Computed values

At the r2SCAN meta-GGA level, orthorhombic Al₂Ga₃InP₆ (space group Pmm2) (remark: doubtful) shows a mean electron effective mass of 0.31 electron masses.
According to r2SCAN+D3(BJ)-ATM, monoclinic Ga₂Fr₂P₂O (space group C2/m) has a volume of 25.6 Å³ per atom.
According to GGA-PBEsol, cubic PdMoNbZr (space group F4̄3m) has a lowest optical phonon at the zone centre (negative if imaginary) of 153.4 cm⁻¹, an electron-phonon coupling constant λ of 0.440 and an electrons' mean free path at 300 K of 4.105 nm.
According to PBEsol+SOC, trigonal Al₃P₂As (space group P3m1) has a hole mass (harmonic mean over directions) of 0.323 m_e.
According to GW (G₀W₀@HSE06), monoclinic MgNaRbO₂ (space group C2/c) (ε_biax = +3% in the (001) plane, all other strains zero) has a calculated smallest direct gap of 5.103 eV.
At the HSE06 hybrid DFT level, wurtzite MgTe (uniaxially strained by -3% along [112̄0], zero transverse strain) shows a lowest optical phonon at the zone centre (negative if imaginary) of 37.68 cm⁻¹.
According to HSE06 hybrid DFT, hexagonal BiAuCa (space group P6₃mc) (at the lattice parameters of CaAuSb) has a density of states within about 0.2 eV of the Fermi level of 0.030 states/eV per atom.
At the PET-MAD-S 1.6+D3(BJ) (machine-learned potential) level, ZnGa2GeN4 (space group I-42m) (+4.5% biaxial strain in the (001) plane) shows an energy relative to the unstrained cell of 31.95 meV/atom and a mean in-plane stress, positive in tension of 9.774 GPa.
At the vdW-DF3-opt2 level, Sc2YGaN4 (space group C2/m) shows a formation energy of -1.51 eV per atom.
According to HSE06 hybrid DFT, trigonal ZnRhTi (space group P3̄m1) has a calculated band gap of 0.00 eV.
At the PET-MAD-S 1.6 (machine-learned potential) level, rhombohedral Cd₃BeS₂Se₂ (space group R3m) (ε_biax = +1% in the (101̄0) plane, all other strains zero) shows an energy relative to the unstrained cell of 2.056 meV/atom and a mean in-plane stress, positive in tension of 1.340 GPa.
At the DFT-LDA level, cubic InY₃N (space group Pm3̄m) (biaxially strained by +2.25% in the (001) plane) shows a volume of 21.6 Å³ per atom.
According to r2SCAN-L, orthorhombic CdNa₂SiS₂Se₂ (space group Fmm2) has a mean electron effective mass of 0.25 electron masses.
At the GGA-PBEsol level, tetragonal CuLaOS (space group P4/nmm) shows an elastic constant C33 of 119.1 GPa, an elastic constant C44 of 42.86 GPa, a Poisson's ratio (Hill average) of 0.289, a longitudinal speed of sound in a polycrystal of 4.941 km/s, a transverse speed of sound in a polycrystal of 2.693 km/s and an elastic Debye temperature of 353.2 K.
At the r2SCAN meta-GGA level, rhombohedral LiGeAs (space group R3m) shows a volume of 20.4 Å³ per atom.
According to vdW-DF-cx, Cs2GeCl5Br (space group I4mm) (-0.8% uniaxial strain along [110]) has a calculated smallest direct gap of 1.958 eV.
At the mBEEF level, monoclinic Zn₂GeSiSb₂As₂ (space group C2) shows a calculated band gap of 0.35 eV.
According to M06-2X, α-Zr₂N₂S (-0.8% strain applied along the [0001] axis) has a calculated band gap of 3.99 eV. As measured, Zr2N2S (P63/mmc) has an optical gap of 2.9 eV (film, nanostructure, 99 nm, ellipsometry).
According to HSE06 hybrid DFT, Cd3Hg3Se2Te4 (space group Cm) has a calculated band gap of 0.63 eV.
At the DFT-LDA level, Sr2TaNO3 (space group Cmcm) (remark: doubtful: it includes the strain energy of another functional's geometry) shows a formation energy of -2.91 eV per atom.
At the HSE06+D3(BJ) level, Nb2TiSnS8 (space group P-1) (+1.5% uniaxial strain along [001]) shows a density of states within about 0.4 eV of the Fermi level of 0.336 states/eV per atom, an energy relative to the unstrained cell of 1.535 meV/atom and a uniaxial stress, positive in tension of 1.755 GPa.
According to HSE06 hybrid DFT, monoclinic Nb₃TaSbN₃ (space group Cm) has a density of states within about 0.2 eV of the Fermi level of 0.195 states/eV per atom.
According to r2SCAN50, orthorhombic SnS (space group Pnma) (at p = 1.5 GPa) has a calculated band gap of 2.87 eV. Measurements on SnS (orthorhombic, Pnma) at ambient pressure find a band gap of 1.1 eV (approximate).
At the r2SCAN meta-GGA level, orthorhombic Mo₄TiNb (space group Cmm2) shows a density of 9.049 g/cm³, a mean distance to the nearest neighbour of 2.712 Å, a lattice constant a of 3.175 Å, a lattice constant b of 4.530 Å, a lattice constant c of 13.39 Å and a mean distance from the Ti site to its 8 nearest neighbours of 2.744 Å.
At the GGA-PBEsol level, tetragonal AlGa₂ScN₄ (space group I4̄) (remark: without LO-TO splitting) shows a highest zone-center phonon frequency of 659 cm⁻¹.
According to r2SCAN meta-GGA, rhombohedral Ba₄OSe₃ (space group R3̄m) has a volume of 32.2 Å³ per atom.
According to HSE06 hybrid DFT, cubic Sr₄S₃Se (space group Pm3̄m) has a calculated smallest direct gap of 3.345 eV.
At the r2SCAN+D3(BJ) level, rhombohedral CdMgO₂ (space group R3m) (remark: doubtful) shows a hole mass (harmonic mean over directions) of 0.821 m_e.
According to DFT-LDA, RuRh2Zn (space group Cmmm) has a density of states within about 0.2 eV of the Fermi level of 1.054 states/eV per atom and a mean Fermi velocity of 3.713 10⁵ m/s.
According to r2SCAN meta-GGA, tetragonal ZnRh₂Ir (space group I4̄m2) has a calculated band gap of 0.00 eV.
At the GGA-PBEsol level, orthorhombic Ag₂Pt (space group Cmcm) shows an electron-phonon coupling constant λ of 0.088 and an electrons' mean free path at 300 K of 44.78 nm.
According to PBEsol+D3(BJ), monoclinic AgSbO₃ (space group C2/m) (remark: doubtful: it includes the strain energy of another functional's geometry) has a formation energy of -1.08 eV per atom.